In the lab, C5H11NO2 (P21/c) at ambient pressure shows a volume of 8.79 Å³/atom (100 K, diffraction). C5H11NO2 (space group P2_1/c) (at a pressure of 6 GPa) was studied in HSE06+D3(BJ), where its volume equals 6.5 Å³/atom.
Within DFT (PBEsol), HfZr5C6 (space group P6/mmm) is found to have a volume of 13.2 Å³/atom.
In experiments on SeO3 (P-421c), the volume is 15.32 Å³/atom (diffraction). SeO3 (space group P6_322) was studied in DFT (r2SCAN), where its volume equals 9.2 Å³/atom.
the lanthanum cerium copper silicide LaCeCu2Si2 (space group P-6m2) was studied in DFT (LDA), where its volume equals 19.3 Å³/atom.
Ni11SbAs2 (space group Amm2) was studied in DFT (PBE), where its volume equals 11.8 Å³/atom.
Sn2PtS3Se3 (space group P3m1) (uniaxial strain ∥ [1-100]: +1%) was studied in r2SCAN+D3(BJ), where its volume equals 23.1 Å³/atom.
SrSb4O6Br2 (space group I4/mmm) was studied in SevenNet-l3i5+D3(BJ) (machine-learned potential), where its volume equals 17.6 Å³/atom.
the barium strontium lead fluoride BaSrPbF6 (space group Imm2) (uniaxial strain ∥ [100]: +1%) was studied in hybrid DFT (HSE06), where its volume equals 18.0 Å³/atom.